formula; symmetry; experiment; theory; result
LiLuS₂ (lithium lutetium sulfide); R3̄m, no. 166; -; hybrid DFT (HSE06); calculated Eg^dir 4.21 eV
BiCuSCl2; Cmcm; volume = 21.81 Å³/atom (diffraction); HSEsol; cell volume per atom 21 Å³/atom